First-principles data

r²SCAN run on PtNi3Si8 (Cmmm) finished: cell volume per atom = 14 A^3/atom
GFN1-xTB (tight binding) run on Sn2GeSi5 (Cmm2, no. 35) finished: cell volume per atom = 24 A^3/atom
PET-OMAD-S (machine-learned potential) run on Al3InP4 (P-43m, no. 215), +0.5% uniaxial strain along [001] finished: cell volume per atom = 22 A^3/atom
r²SCAN run on cubic perovskite SrNbO3 (Pm-3m, no. 221), +1% biaxial strain in the (001) plane finished: cell volume per atom = 13 A^3/atom [measured: unstrained SrNbO3 (Pnma): volume 13.07 Å³/atom (diffraction)]
rev-vdW-DF2 run on In2Ga2Se3Te (P3m1) finished: cell volume per atom = 29 A^3/atom
SevenNet-0+D3(BJ) (machine-learned potential) run on La4S5O (Cm, no. 8), -1.2% biaxial strain in the (001) plane finished: cell volume per atom = 25 A^3/atom
GGA-PBE run on Ho9V4Ge (P6_3/mmc, no. 194) finished: cell volume per atom = 25 A^3/atom
GGA-PBE run on ScTaC2 (R-3m, no. 166) finished: cell volume per atom = 12 A^3/atom
GGA-PBE run on PtPbCSn (P3m1, no. 156) finished: cell volume per atom = 22 A^3/atom
DFT-LDA run on IrPt (R-3m, no. 166) finished: cell volume per atom = 14 A^3/atom
GGA-PBEsol run on LiInO2 (I41/amd) finished: cell volume per atom = 11 A^3/atom
DFT-LDA run on Ag (Fm-3m) finished: cell volume per atom = 16 A^3/atom [measured: volume 17.06 Å³/atom (diffraction)]
PET-OMat-S (machine-learned potential) run on TaRuIrCo (Pmmm), -0.8% uniaxial strain along [100] finished: cell volume per atom = 14 A^3/atom
SevenNet-0 (machine-learned potential) run on NbMoO5 (Amm2), -0.5% uniaxial strain along [001] finished: cell volume per atom = 14 A^3/atom
SevenNet-l3i5 (machine-learned potential) run on La6ZnGeC2 (P4/mmm, no. 123) finished: cell volume per atom = 28 A^3/atom
optB88-vdW run on WMoO6 (Imma, no. 74), at 4 GPa finished: cell volume per atom = 14 A^3/atom
DFT-LDA run on MgZn5O6 (P31m, no. 157) finished: cell volume per atom = 11 A^3/atom
SevenNet-0 (machine-learned potential) run on In3PAsSb (Cm, no. 8), +3% uniaxial strain along [100] finished: cell volume per atom = 31 A^3/atom
MACE-MPA-0 (machine-learned potential) run on lanthanum titanium trioxide (P3m1, no. 156) finished: cell volume per atom = 14 A^3/atom [measured: LaTiO3 (Pm-3m): volume 12.05 Å³/atom (diffraction)]
GFN1-xTB (tight binding) run on Zr2WMoS8 (P3m1, no. 156), -0.75% uniaxial strain along [1-100] (remark: doubtful: it relaxed to a cell whose proportions differ from the given one's by over 8%) finished: cell volume per atom = 19 A^3/atom
GGA-PBE run on WCu (Pmma, no. 51) finished: cell volume per atom = 14 A^3/atom
DFT-LDA run on NiAs-type nickel monotelluride, -2% uniaxial strain along [0001] finished: cell volume per atom = 17 A^3/atom [measured: unstrained NiTe (P63/mmc): volume 18.15 Å³/atom (diffraction)]
GGA-PBE run on cubic Li3Bi (Fm-3m), +1.2% biaxial strain in the (001) plane finished: cell volume per atom = 20 A^3/atom
MACE-MPA-0 (machine-learned potential) run on HfZr4N5 (Immm, no. 71) finished: cell volume per atom = 12 A^3/atom